Simulation summary

enargite-type Cu$_3$PSe$_4$, under uniaxial strain of +3% in the [100] direction, other dimensions fixed; evGW0@r2SCAN (remark: doubtful: the result may owe much to the strain of another method's geometry); theoretical VBM–CBM gap: 0.57 eV [measured: unstrained Cu3PSe4 (Pmn21): band gap = 1.35 eV (optical band gap)]
Ga$_4$AlInN$_6$ (Cmmm, orthorhombic); GW (G₀W₀@r2SCAN); theoretical VBM–CBM gap: 1.36 eV
Mg$_2$HgZn$_2$Se$_5$ (I-4m2, tetragonal); r²SCAN; theoretical VBM–CBM gap: 1.40 eV
Sn$_7$S$_5$Se$_2$ (C2/m, monoclinic); r2SCAN+rVV10; theoretical VBM–CBM gap: 0.00 eV
Ge$_2$H$_{12}$B$_2$N$_2$ (P2$_1$/c, monoclinic), at 2 GPa; LAK; theoretical VBM–CBM gap: 4.02 eV
TiTa$_2$NbS$_8$ (P2/m, monoclinic); r2SCAN+D3(BJ); theoretical VBM–CBM gap: 0.00 eV
C$_{10}$H$_4$Cl$_5$NO$_2$S (P-1, triclinic), -1% [001] uniaxial strain; r2SCAN+rVV10; theoretical VBM–CBM gap: 2.35 eV
Na$_2$Sb$_2$SeS$_3$ (Pm, monoclinic); evGW0@r2SCAN; theoretical VBM–CBM gap: 1.70 eV
HfNi6Ge6 (P6/mmm), -1.5% biaxial strain in the (0001) plane; HSE12s+SOC; theoretical VBM–CBM gap: 0.00 eV
CuCdHgGaTe$_4$ (I-4, tetragonal); GGA-PBEsol (remark: doubtful: the gap is so narrow that the bands may be crossed or inverted); theoretical VBM–CBM gap: 0.02 eV
Ge$_4$Se$_3$Te (Pm, monoclinic), -0.8% [010] uniaxial strain; HSE06; theoretical VBM–CBM gap: 1.04 eV
Hg$_2$Cd$_3$S$_4$Te (R3m, rhombohedral), +1.5% equibiaxial strain in (10-10); HSE06; theoretical VBM–CBM gap: 0.00 eV
TaNbB$_4$ (Pmmm, orthorhombic); PBEsol+DMFT; theoretical VBM–CBM gap: 0.00 eV
MgNiSn$_2$O$_6$ (R3, rhombohedral), spins antiparallel between neighbouring (10-10) planes; HSE06; theoretical VBM–CBM gap: 3.72 eV
Ni$_3$CuAl$_2$ (P3m1, trigonal); WC; theoretical VBM–CBM gap: 0.00 eV
Mg$_4$TaAg$_5$ (P4/mmm, tetragonal); r²SCAN; theoretical VBM–CBM gap: 0.00 eV